DFT results

1. ordered CdSe0.8S0.2 (R3m): r2SCAN+rVV10 net spin moment 0.00 Bohr magnetons per atom
2. Ca6Sn2NF (Fm-3m): HSE06 theoretical minimum vertical gap between the valence and conduction bands 0.61 eV, bandgap calculated with spin–orbit coupling (SOC) 0.49 eV
3. SrGe(BO3)2 (R-3): r2SCAN mean atomic volume 10.8 A^3/atom
4. Cu2SnSe2S (Cc): the study of doping limits (r2SCAN, against HSE06's band edges) p-type doping limit relative to the valence band maximum -0.44 eV
5. MgPd5Hg2 (Cmmm), (221) facet, slab: large: r2SCAN meta-GGA (r2SCAN) adsorption energy for *H -0.58 eV, meta-GGA (r2SCAN) adsorption energy for *O 0.87 eV, difference in adsorption energies (H minus O) at the r²SCAN level -1.45 eV
6. Ag18MnN6Se5O18 (P1): HSEsol (remark: the magnetic order is undecided) net spin moment 0.02 Bohr magnetons per atom
7. GdMnB4 (Pbam), (010) facet: r2SCAN surface energy per unit area 2.76 J/m^2
8. Zr2B (R-3m): r2SCAN+rVV10 mean atomic volume 16.9 A^3/atom
9. YPdPb (P-62m): BEEF-vdW mass density 9.43 g cm⁻³, N(E_F) 0.40 per eV per atom
10. Fe3Al2Ge (C2/m): r2SCAN+rVV10 mass density 6.54 g cm⁻³, energy above the convex hull of competing phases 107 meV atom⁻¹, E_coh per atom 4.47 eV/atom, N(E_F) 0.52 per eV per atom
11. Mn2CoSn3 (Cmmm), (001) facet: the study of adsorption in BEEF-vdW (on RPBE's structures) σ_BEEF-vdW(ΔE_ads(O)) 0.19 eV
12. Hf3Ir5B2 (P4/mbm): r2SCAN+rVV10 bulk modulus B_0 278 GPa
13. RbGdPdO3 (C2/m): HSE06 theoretical minimum vertical gap between the valence and conduction bands 2.70 eV, bandgap calculated with spin–orbit coupling (SOC) 2.37 eV
14. Zr2Ni6Cu (C2/m), (011) facet, NM calculation: r2SCAN surface energy per unit area 2.38 J/m^2
15. ordered Sr0.25Ca0.75MgSi2O6 (P2): r2SCAN shear modulus μ 74 GPa, Young's modulus of elasticity 183 GPa
16. zircon-type lanthanum vanadate, Mn replacing vanadium (Mn_{V}): the study of a defect (r2SCAN, against HSE06's band edges) energy of formation of the defect with the Fermi energy at the gap centre, in the growth limit that favours it 0.42 eV
17. manganese aluminum oxide spinel (Fd-3m): r2SCAN+U net spin moment 0.00 Bohr magnetons per atom
18. Mg16NS15 (Fmm2): r2SCANh theoretical band gap 1.76 eV
19. tin ditelluride (SnTe2) (P-3m1): r2SCAN+rVV10 mass density 6.71 g cm⁻³, energy above the convex hull of competing phases 53 meV atom⁻¹, E_coh per atom 2.93 eV/atom, N(E_F) 0.52 per eV per atom
20. RuCdIn2 (P42/mnm): r2SCAN+rVV10 shear modulus μ 37 GPa, Young's modulus of elasticity 99 GPa
21. α-CuV2O6 (P-1): r2SCAN+rVV10 mean atomic volume 10.7 A^3/atom
22. β-GaSe (P63/mmc): HSE06 theoretical minimum vertical gap between the valence and conduction bands 1.66 eV, bandgap calculated with spin–orbit coupling (SOC) 1.64 eV; vs observed: smallest direct gap = 1.97 eV (powder, diffuse reflectance), band gap = 2.0 eV
23. Mg2HgTe3 (P3m1): r2SCAN+rVV10 mass density 5.17 g cm⁻³, energy above the convex hull of competing phases 8 meV atom⁻¹, E_coh per atom 2.70 eV/atom
24. AgCuZnSnTe4 (I-4), (101) facet: r2SCAN surface energy per unit area 0.31 J/m^2
25. LuAM (LuAM): an estimate of Ce³⁺'s light (r2SCAN+U ΔSCF and a learned potential's force constants) estimated Ce³⁺ Stokes shift 0.19 eV, estimated FWHM of each of the two Ce³⁺ emission bands at 300 K 184 meV
26. Y2Co3Ru3B4 (P6/mmm): r2SCAN mass density 8.13 g cm⁻³, energy above the convex hull of competing phases 86 meV atom⁻¹, E_coh per atom 5.92 eV/atom, N(E_F) 0.37 per eV per atom
27. CsCl-type RhGa: r2SCAN+rVV10 mass density 10.69 g cm⁻³, energy above the convex hull of competing phases -68 meV atom⁻¹, E_coh per atom 5.17 eV/atom, N(E_F) 0.29 per eV per atom
28. CsMn(SCN)3 (P21/c), (010) facet: the study of adsorption in HSE06+D4 (starting from r2SCAN+rVV10's structures) adsorption energy E_ads of CO calculated using HSE06 with the D4 dispersion correction -0.15 eV
29. Sb2O2Se (I4/mmm): r2SCAN+rVV10 theoretical band gap 0.22 eV
30. Cs2WF7 (Pnma): r2SCAN+U mean atomic volume 20.3 A^3/atom
31. MgZnTeSe (I212121), neutral Te vacancy: r2SCAN+rVV10 vacancy-induced Δμ_tot 0.00 μB
32. α-lanthanum(III) sulfide: a search for surface states (r2SCAN+rVV10) theoretical in-gap extent of unoccupied surface states below the bulk CBM 0.00 eV, theoretical intrusion of filled surface bands into the bulk gap 0.00 eV, theoretical total extent of surface states into the band gap 0.00 eV